First-principles data

Measurements on Sb2O3 (Pccn) find an optical gap of 3.32 eV (taking the transition as direct, at an unstated temperature, by diffuse reflectance, on a powder) and an optical gap of 3.3 eV (orthorhombic). Within DFT-HSE06, beta-Sb2O3 is found to have a calculated minimum vertical gap between the valence and conduction bands of 3.19 eV, a calculated SOC-corrected band gap of 3.18 eV and a calculated min. direct gap (incl. SOC) of 3.18 eV.
Within DFT-r2SCAN, LiAm(CN2)2 (space group No. 11) is found to have a hole mass 11° off [10−1] of 1.9 m_0, a hole mass 22° off [101] of 2.8 m_0 and a b-axis hole effective mass of 2.9 m_0.
the barium calcium copper fluoride BaCaCuF6 (space group No. 74) was studied in DFT-HSE06, where its largest sphere-integrated Cu moment magnitude equals 0.83 Bohr magnetons.
Within DFT-r2SCAN, intermetallic CaAg7Al5 (space group No. 44) is found to have a ρ × λ (worst axis) of 24.9 ×10⁻¹⁶ Ω m².
the zirconium rhodium zinc germanide ZrRh4Zn2Ge (space group No. 123) was studied in DFT-r2SCAN, where its density of states at the Fermi level equals 0.20 per eV per atom.
the cesium protactinium plutonium sulfide Cs2PaPuS4 (space group No. 10) was studied in DFT-HSE06, where its calculated bandgap energy equals 0.0 eV.
La3Pt8In (space group R3m) was studied in DFT-r2SCAN, where its mean Bader effective charge Q_B of La equals 1.59 e, its mean Bader effective charge Q_B of Pt equals -0.66 e and its mean Bader effective charge Q_B of In equals 0.56 e.
intermetallic Pd14ZnBi (space group No. 123) was studied in DFT-r2SCAN, where its absolute value of the nuclear quadrupole coupling constant of bismuth equals 67.3 MHz and its maximum bismuth nuclear quadrupole resonance (NQR) frequency equals 11.2 MHz.
the lanthanum yttrium selenide La5YSe6 (space group No. 12) was studied in r²SCAN+rVV10, where its plasma frequency equals 4.84 eV, its rms band velocity at the Fermi level equals 6.25 ×10⁵ m/s, its ρ_0 × λ equals 14.1 ×10⁻¹⁶ Ω m², its plasma frequency along the direction where it is lowest equals 4.75 eV, its ħω_p (max) equals 4.94 eV and its ρλ product along the best axis equals 13.7 ×10⁻¹⁶ Ω m².
Ag2CuSbS4 (space group No. 121) was studied in DFT-r2SCAN, where its Sb 5p PDOS per atom integrated over occupied states equals 2.4, its S 3p PDOS per atom integrated over occupied states equals 4.8 and its E_F-referenced center of mass of the occupied S 3p partial DOS equals -3.72 eV.
Within r²SCAN+rVV10, the cesium copper uranium sulfide Cs2Cu2US4 (space group No. 12) is found to have a mean Bader basin volume V_Bader of Cs of 34.1 Å^3, a mean Bader basin volume V_Bader of Cu of 13.2 Å^3, a mean Bader basin volume V_Bader of U of 19.4 Å^3 and a mean Bader basin volume V_Bader of S of 26.9 Å^3.
the scandium neptunium chloride ScNpCl6 (space group No. 12) was studied in r²SCAN+rVV10 shifted to the HSE06 gap, where its threshold energy for direct absorption of 1 per micrometer equals 3.08 eV, its calculated absorption onset relative to the band gap equals 0.15 eV, its threshold energy for direct absorption of 10 per micrometer equals 3.25 eV, its α_direct at λ = 589 nm equals 0.00 per μm and its theoretical maximum power conversion efficiency of a 0.5 μm thick solar cell from direct absorption equals 3.7 %.